Calculated properties

formula & space group & case & observed & theory & remark & result \\
\hline
MoW$_8$Ir$_3$Pt$_3$Al$_9$ & P1 & - & - & PET-OMAD-S (machine-learned potential) & - & shear sound speed (polycrystalline) 2.471 km/s; θ$_D$^el 335.5 K \\
B$_2$NP(110) surface & Pmc2$_1$ & 7.5 Å slab & - & HSE12 & - & calculated lowest direct band-gap energy E$_{dir}$ 2.664 eV \\
NbNiAl$_2$ & I$\bar{4}$m2 & - & - & DFT (LDA) & doubtful: it includes the strain energy of another functional's geometry & E$_f$ -0.3 eV atom⁻¹ \\
BaI$_2$O$_6$(010) surface & C2/c & 7.9 Å slab & - & DFT-PBEsol & - & surface energy per unit area 0.3 J/m² \\
Ca$_2$YAl$_9$ & R$\bar{3}$m & neutral aluminum-site vacancy (site 1 of 3), calculated in a cell of 48 atoms & - & DFT-PBEsol & - & electronic density of states near the Fermi level (within about 0.4 eV) 0.435 states/eV per atom \\
La$_2$Pd$_3$CuAl$_4$ & P$\bar{4}$m2 & palladium-site nickel (4-fold site), substituted fraction x = 1/12 & - & HISS & - & electronic density of states near the Fermi level (within about 0.4 eV) 0.566 states/eV per atom \\
Ta$_4$NbGe & Amm2 & - & - & PET-OMat-S (machine-learned potential) & - & bulk modulus 178 GPa \\
MgNiO$_3$(0001) surface & R$\bar{3}$ & 9.0 Å slab & - & rVV10 & - & ionization potential 7.5 eV \\
Zn3SSeTe & #44 & substitutional iodine impurity at the selenium site, sublattice concentration 1/5 & - & DFT-HSE06 & doubtful: it includes the strain energy of another functional's geometry & substitutional energy 2.3 eV \\
CaGe2O5 & P-1 & - & volume = 11.35 Å³/atom (diffraction) & rigid-ion Morse (force field) & doubtful & cell volume per atom 12 Å³ per atom \\
Ti$_3$RuPd$_4$(110) surface & P4/mmm & 6.7 Å slab & - & DFT-r2SCAN & - & average distance from each atom to its closest neighbor 2.584 Å; height difference between the highest and lowest nuclei in the film 4.470 Å; shortest interatomic distance d$_{min}$ 2.514 Å \\
UFeC$_2$ & P4/nmm & uranium-site lutetium, substituted fraction x = 1/8 & - & LDA+SOC & doubtful: it includes the strain energy of another functional's geometry & substitutional energy -0.5 eV \\
PdZn$_7$ & Fm$\bar{3}$m & - & - & DFT-PBEsol & - & electronic density of states near the Fermi level (within about 0.4 eV) 0.255 states/eV per atom \\
GeI$_2$ (germanium diiodide) & P6$_3$mc & nanosheet, layer count 1 & - & DFT (LDA) & - & energy of cleavage 0.1 J/m² \\
Ru$_2$IrSi$_3$(110) surface & P4/mmm & 10.4 Å slab & - & HSEsol & - & work function φ 4.9 eV \\
Y2Al3S6 & C2 & - & - & DFT-r2SCAN & - & electronic density of states near the Fermi level (within about 0.4 eV) 0.323 states/eV per atom \\
Nb2Mo2O11 & R-3m & - & - & DFT-PBEsol & - & electron effective mass 0.62 m₀ \\
V5Mn6Ge & Cmmm & (010) surface, 18.1 Å film & - & DFT-r2SCAN & doubtful & work function φ 4.7 eV \\
LiMnSb & P4/nmm & neutral Li-on-Mn antisite, 24-atom cell, from the pure elements & - & DFT-r2SCAN & - & E$_f$ -0.1 eV \\
gallium-III & I4/mmm & - & Ga (Cmcm): volume = 18.63 Å³/atom (220 K, diffraction) & DFT-PBEsol & - & cell volume per atom 18 Å³ per atom \\
Nb$_4$VGa$_3$(101) surface & I4/mcm & 11.1 Å slab & - & BEEF-vdW & doubtful: it includes the strain energy of another functional's geometry & surface energy per unit area 2.2 J/m² \\
LiI (lithium iodide) & Fm$\bar{3}$m & (110) surface, 10.5 Å slab & - & DFT (LDA) & doubtful: it includes the strain energy of another functional's geometry & surface energy per unit area 0.3 J/m² \\
IrPdGe(100) surface & P4/nmm & 3.8 Å slab & - & WC & - & electronic density of states near the Fermi level (within about 0.2 eV) 1.032 states/eV per atom \\
Mo$_3$VSe$_8$ & P$\bar{6}$m2 & neutral molybdenum-site vacancy (site 2 of 2), calculated in a cell of 36 atoms & - & DFT-r2SCAN & - & electronic density of states near the Fermi level (within about 0.4 eV) 0.304 states/eV per atom; spin polarisation in the vicinity of the Fermi level 1.96 %; max. atomic spin moment m$_s$ 1.120 μB \\